formula & space group & case & lab value & functional & calculated band gap [eV] \\
\hline
ordered Zr$_{0.5}$Ti$_{0.5}$O$_{2}$ & C2 & +3% biaxial strain in the (001) plane, other dimensions held & unstrained Zr0.5Ti0.5O2 (alloy, Pbcn): band gap = 3.65 eV (diffuse reflectance at room temperature) & DD-PBE0 & 4.9 \\
Hf2Se & P63/mmc & - & - & GGA-PBEsol & 0.0 \\
PbZnF$_{6}$ & R-3 & - & - & HSE12s & 4.6 \\
NiFBr & P2$_{1}$/m & - & - & BEEF-vdW & 0.9 \\